Calculated properties

When monoclinic Ca$_{2}$P$_{2}$S$_{6}$ (space group P2$_{1}$/c, no. 14) is calculated with r2SCAN with HSE06 band edges (remark: only lower bounds), the p-type pinning energy E$_{pin}$(p) − E$_{VBM}$ is 0.22 eV and the n-type doping limit below the CBM is 1.59 eV. When interstitial H in MgGeTe2 (space group R-3m) is calculated with r2SCAN+rVV10 with HSE06 band edges, the (+1/-1) CTL above the VBM is 0.31 eV and the (+1/-1) CTL below the CBM is 0.32 eV. When the (0 0 1) facet of triclinic Mn$_{3}$Fe$_{4}$V$_{6}$O$_{24}$ (manganese iron vanadium oxide) (space group P-1, no. 2) (half a plane of O termination above Fe) is calculated with r2SCAN+U, the energy of filled surface states above the top of the valence band is 0.22 eV and the directionally averaged tensile surface stress is 0.2 N/m. We ran r2SCAN+rVV10 on the (0001) surface of CaLa2Se3 (space group P-3m1) (ending in half a plane of Ca over Se) and found that its Δz of surface Ca (positive away from the slab center) is -0.29 Å. We ran r2SCAN+U on the (0 1 0) facet of alpha-MnMoO4-type CrVO$_{4}$ (space group C2/m, no. 12) (2 O (out of 6 O) termination above Cr, half a plane of V, 4 O (out of 6 O) and Cr$_{2}$V$_{2}$O$_{4}$) and found that its energy of filled surface states above the top of the valence band is 0.46 eV, its unoccupied surface-state depth (E$_{c}$ − E$_{ss}$) is 0.22 eV and its directionally averaged tensile surface stress is 1.1 N/m. We ran r2SCAN+rVV10 on the (1 1 0) facet of monoclinic Tb$_{16}$B$_{4}$Br$_{23}$ (space group C2/m, no. 12) (6 Br (out of 9 Br) termination above 5 Tb) and found that its workfunction is 4.59 eV. We ran HSE06 hybrid DFT on the (0001) surface of SrRu2O6 (space group P63/mcm) (ending in half a plane of Sr over 3 O, from the bulk band edges) and found that its E$_{vac}$ − E$_{VBM}$ is 4.64 eV. We ran r2SCAN meta-GGA on the (0 1 1) facet of monoclinic Na$_{3}$SbO$_{4}$ (space group P2/c, no. 13) (O termination above 2 Na, from the bulk band edges) and found that its E$_{vac}$ − E$_{VBM}$ is 5.19 eV. When the (1 0 0) facet of orthorhombic ZnFeF$_{4}$ (zinc iron fluoride) (space group Cmmm, no. 65) (F termination above ZnFeF$_{2}$, from the bulk band edges) is calculated with HSE06 hybrid DFT, the E$_{vac}$ − E$_{VBM}$ is 6.72 eV. We ran r2SCAN meta-GGA on the (1 2 0) facet of orthorhombic LiB$_{6}$C (space group Amm2, no. 38) (LiB termination above 2 B) and found that its Δz of surface B (positive away from the slab center) is -0.12 Å and its Δz of surface Li (positive away from the slab center) is -0.01 Å. We ran r2SCAN meta-GGA on a random alloy of GdAl0.875Sc0.125O3 (space group Pnma) and found that its E$_{form}$ is -3.59 eV per atom. We ran PBE0 on the boron–vacancy complex (B$_\text{Si}$–V$_\text{O}$) in tetragonal HfSiO$_{4}$ (space group I4$_{1}$/amd, no. 141) and found that its (+2/+1) CTL above the VBM is 0.52 eV, its (+1/0) CTL above the VBM is 5.27 eV and its (0/-1) CTL above the VBM is 6.01 eV. We ran r2SCAN meta-GGA on the neutral yttrium vacancy in tetragonal Y$_{4}$SiSe$_{3}$ (space group I4/mmm, no. 139) (site 4e at 0 0 0.24, Y-rich) and found that its ΔE$_{f}$ without atomic relaxation is 1.94 eV. When Si on Al's site next to interstitial N in wurtzite AlN (space group P63mc) is calculated with PBE0, the (+2/+1) CTL above the VBM is 1.69 eV and the (+1/0) CTL above the VBM is 2.12 eV. When the phosphorus vacancy in tetragonal MgP$_{2}$ (magnesium phosphide) (space group P4$_{3}$2$_{1}$2, no. 96) (site 8b at 0.02 0.02 0.63, in the growth that favours it most) is calculated with r2SCAN with HSE06 band edges, the formation energy at the VBM for charge state +1 is 1.08 eV, the formation energy at the VBM for charge state 0 is 2.21 eV and the formation energy at the VBM for charge state -1 is 3.48 eV. When carbon on the oxygen site in wurtzite BeO (space group P6$_{3}$mc, no. 186) (in the growth that favours it most) is calculated with r2SCAN with HSE06 band edges, the formation energy at the VBM for charge state +3 is -1.75 eV, the formation energy at the VBM for charge state +1 is 2.14 eV, the formation energy at the VBM for charge state 0 is 5.25 eV, the formation energy at the VBM for charge state -1 is 9.61 eV and the formation energy at the VBM for charge state -2 is 14.76 eV. When the (10-11) facet of antarcticite (CaCl$_{2}$·6H$_{2}$O) (H termination above O (out of HO$_{2}$), H and Cl, from the bulk band edges) is calculated with r2SCAN+rVV10, the CBM depth below vacuum is 1.91 eV. We ran r2SCAN with HSE06 band edges on tellurium on the antimony site in monoclinic La$_{3}$SbO$_{3}$ (space group C2/m, no. 12) (in the growth that favours it most) and found that its E$_{form}$ (E$_{F}$ at midgap) is 0.53 eV. When triclinic MnMo$_{2}$O$_{8}$ (manganese molybdenum oxide) (space group P-1, no. 2) is calculated with r2SCAN+U+rVV10, the stacking period per layer in the parent crystal is 6.03 Å and the distance of closest approach between atoms of different layers is 2.82 Å. We ran r2SCAN with HSE06 band edges on aluminum on the magnesium site in corundum-type Mg$_{4}$Ta$_{2}$O$_{9}$ (space group P-3c1, no. 165) (site 4d at 1/3 2/3 0.31) (remark: further charges may be stable) and found that its E$_{ZPL}$ (hole capture, initial charge 0) is 4.85 eV, its reorganisation energy λ for hole capture by a centre of charge 0 is 1.24 eV, its average phonon energy ⟨ħω⟩ for hole trapping at a defect of charge 0 is 72 meV, its Huang–Rhys factor S (lower bound, hole capture, q = 0) is 17.3, its classical activation barrier to radiationless hole capture at a centre of charge 0 is 2.65 eV and its luminescence band maximum for radiative capture of a hole by the defect with charge 0 is 3.62 eV. We ran r2SCAN+rVV10 with HSE06 band edges on interstitial selenium in tetragonal MgZnSe$_{2}$ (magnesium zinc selenide) (space group P-4m2, no. 115) (in the growth that favours it most) (remark: further charges may be stable) and found that its formation energy at the VBM for charge state +4 is 2.13 eV, its formation energy at the VBM for charge state +3 is 1.54 eV, its formation energy at the VBM for charge state +2 is 1.25 eV, its formation energy at the VBM for charge state +1 is 1.28 eV, its formation energy at the VBM for charge state 0 is 1.58 eV and its formation energy at the VBM for charge state -1 is 4.44 eV. When the neutral oxygen vacancy in cubic Ba$_{2}$AlNbO$_{6}$ (barium aluminum niobium oxide) (space group Fm-3m, no. 225) (O-rich) is calculated with r2SCAN meta-GGA, the defect formation energy is 6.80 eV. When a calcium antisite on the barium site in orthorhombic BaCaGa$_{4}$O$_{8}$ (barium calcium gallium oxide) (space group Imm2, no. 44) (in the growth that favours it most) is calculated with r2SCAN with HSE06 band edges, the formation energy at the VBM for charge state +1 is -0.44 eV and the formation energy at the VBM for charge state 0 is 0.77 eV. We ran r2SCAN meta-GGA on a dilute Ca impurity in filled beta-Mn-type Mo$_{3}$Pd$_{2}$N (remark: it replaces Mo; with a chemical potential of -0.08 eV for the replaced atom) and found that its heat of solution ΔH$_{sol}$ from the pure element is 0.64 eV. We ran r2SCAN with HSE06 band edges on O vacancy in tetragonal scheelite BiVO4 (space group I41/a) (remark: further charges may be stable) and found that its (+2/+1) CTL above the VBM is 2.50 eV and its (+2/+1) CTL below the CBM is 0.79 eV. When Sb on Ge's site in Mg2GeS4 (space group Pnma) (in the growth that favours it most) is calculated with r2SCAN with HSE06 band edges, the E$_{form}$ (E$_{F}$ at midgap) is 0.92 eV. We ran r2SCAN meta-GGA on the (10-10) surface of La16Al13 (space group P-62m) (ending in Al over 2 La) and found that its Δz of surface Al (positive away from the slab center) is -0.19 Å. We ran r2SCAN+U on the neutral chromium vacancy in monoclinic Cr$_{2}$F$_{5}$ (chromium fluoride) (space group C2/c, no. 15) (site 4c at 0.25 0.25 0, Cr-rich) and found that its total moment difference (final − initial) is 6 μ_B. When the (0 0 1) facet of orthorhombic K$_{2}$NaFeO$_{3}$ (potassium sodium iron oxide) (space group Cmme, no. 67) (half a plane of Na termination above K) is calculated with r2SCAN+U, the magnetization integrated within the sphere around each topmost Fe atom is 3.64 μ_B. We ran r2SCAN with HSE06 band edges on As on S's site in Ag4P2S7 (space group C2/c) (site 4e at 0 -0.0 0.25) and found that its E$_{ZPL}$ (electron capture, initial charge 0) is 1.75 eV, its lattice relaxation energy for electron capture by the 0 charge state is 0.24 eV, its average phonon energy ⟨ħω⟩ for electron trapping at a defect of charge 0 is 40 meV, its lower bound on the electron–phonon coupling strength (Huang–Rhys S) for electron capture at defect charge 0 is 6.1, its configuration-coordinate crossing-point barrier for electron capture by the 0 charge state is 2.33 eV and its luminescence band maximum for radiative capture of an electron by the defect with charge 0 is 1.51 eV. We ran r2SCAN+rVV10 on ottemannite Sn$_{2}$S$_{3}$ and found that its ΔE$_{hull}$ is 0.0 meV per atom, its energy of cohesion is 3.76 eV per atom, its crystal density is 4.67 g/cm3 and its formation energy with SOC is -0.515 eV per atom. Experiment gives Sn2S3 (Pnma) a density of 4.87 g/cm³ (ottemannite, synthetic) and a formation enthalpy of -0.5275 eV/atom (powder, 298 K, Knudsen effusion mass loss). When P on Zn's site in chalcopyrite ZnGeP2 (space group I-42d) (in the growth that favours it most) is calculated with r2SCAN with HSE06 band edges, the formation energy at the VBM for charge state -3 is 7.61 eV.